Simulation summary

Mg₃Pd₂₀Si₆ (111) surface (F-43m, #216) / r2SCAN (remark: on the MgPd6 side of (111), next to Pd) / dissociation barrier of adsorbed H₂ (r2SCAN) 0.19 eV / r2SCAN dissociative adsorption energy of H₂ (adjacent fragments) -0.79 eV / H₂ dissociation TS energy (r2SCAN) -0.18 eV
Mg₁₁CdZn₁₂O₂₄ (Pm, #6) / r²SCAN+rVV10 / DOS effective mass of electrons m_de 0.30 m0 / hole density-of-states effective mass 6.93 m0 / minimum energy separation to the next conduction band for states near the CBM 2.22 eV / m*_e along the lightest axis 0.30 m0 / electron effective mass in the heaviest direction 0.31 m0 / energy separation between the CBM and the opposite-spin conduction band edge 0.00 eV
La4Bi2O9 (P1) / r2SCAN / crystallographic density D_x 6.22 g/cm3 / energy relative to the most stable decomposition products 96 meV per atom / crystal binding energy relative to isolated atoms 5.88 eV/atom
GaAl5Se6 (C2/m) / r²SCAN+rVV10 / B_0 31 GPa
Ag3PO4 (P-43n), (110) surface / r2SCAN (remark: may be polar) / E_surf 0.7 J/m^2
Sc₃Ni₂Zn (Fd-3m, #227) / r2SCAN / shear modulus μ 36 GPa / E 97 GPa
BaSrCeO₄ (Pnma, #62) / HSE06 / computed band gap E_g 3.5 eV
HfPd₅Bi₂ (I4/mmm, #139) / r2SCAN / average volume per atom 21 Å³ per atom
Mg₈MoCd₇Sn₁₅BAs₃₂ (P1, #1) / r²SCAN+rVV10 / maximum atomic magnetic moment μ_max 1.76 μB / saturation magnetisation μ_0M_s 0.00 T / energetic preference for ferromagnetism over the lowest-lying alternative ordering -2 meV per magnetic atom
Li₂NiO₂ (R-3m, #166) / r²SCAN+U+rVV10 / average volume per atom 8 Å³ per atom; vs measured: Li2NiO2 (Immm): volume = 9.39 Å³/atom (diffraction)
Ti₃BN (10-2) surface (P2₁/m, #11) / r2SCAN / E_surf 2.4 J/m^2
Zr₇N₈ (100) surface (Fm-3m, #225) / r2SCAN / E_ad (intact H₂, r2SCAN) -0.14 eV
copper selenophosphate (Cu₃PSe₄) (P-43m, #215) / a learned potential, on slabs that it relaxed and DFT didn't / ⟨γ⟩_Wulff (MLIP-relaxed slabs, not DFT-relaxed) 0.40 J/m^2 / Wulff area fraction of the main facet family from slabs relaxed with a machine-learning potential but not with DFT 72 % / equilibrium crystal shape (ECS) flatness (slabs relaxed by ML potential, not DFT) 1 / Wulff shape elongation (MLIP-relaxed slabs, no DFT relaxation) 1 / Wulff shape sphericity (MLIP-relaxed slabs, no DFT relaxation) 0.90
Mg₂Be₆Te₇Se (P-4m2, #115) / r²SCAN+rVV10 / net spin moment 0.0 μB/atom
LiMgScTe₃ (P-31m, #162) / r²SCAN+rVV10 / weighted surface energy of the Wulff shape 0.56 J/m^2 / Wulff area fraction of the main facet family 33 % / flatness of the Wulff construction 1.09 / elongation of the Wulff shape 1 / sphericity of the Wulff shape 0.93 / energy of formation of a 5 nm nanocrystal -1.135 eV/atom
monoclinic As2Se3 (P21/c) / r²SCAN+rVV10 / crystallographic density D_x 4.91 g/cm3 / energy relative to the most stable decomposition products -34 meV per atom / crystal binding energy relative to isolated atoms 2.97 eV/atom; vs measured: density = 4.85 g/cm³ (monoclinic, single crystal, 293 K); As2Se3 (phase not stated): cohesive energy = 2.93 eV per atom (heats of formation)
Th3UC4 (Cmmm) / r2SCAN / shear modulus μ 71 GPa / E 182 GPa
Si₂SeS₃ (C2, #5) / r2SCAN / shear modulus μ 13 GPa / E 31 GPa
Sr₃AlHO₄ (I4/mcm, #140) / PBEsol, at the ground state's structure / estimated energy separation from the Ce³⁺ 5d state to the conduction band minimum 1.12 eV
indium borate (InBO₃) (P-31c, #163) / HSE06 / computed band gap E_g 4.6 eV; vs measured: InBO3 (calcite type, R-3c): band gap = 5.3 eV (powder)
RbCuTe (P6₃/mmc, #194) / r2SCAN / computed band gap E_g 0.9 eV
W7Re2B4C7 (P-6m2) / r2SCAN / net spin moment 0.0 μB/atom
Mn₃₁ReN₃₂ (101) surface (Pm-3m, #221) / r2SCAN / E_surf 1.6 J/m^2
CuMnO₂ (C2/m, #12) / r2SCAN / average volume per atom 11 Å³ per atom; vs measured: volume = 11.38 Å³/atom (diffraction)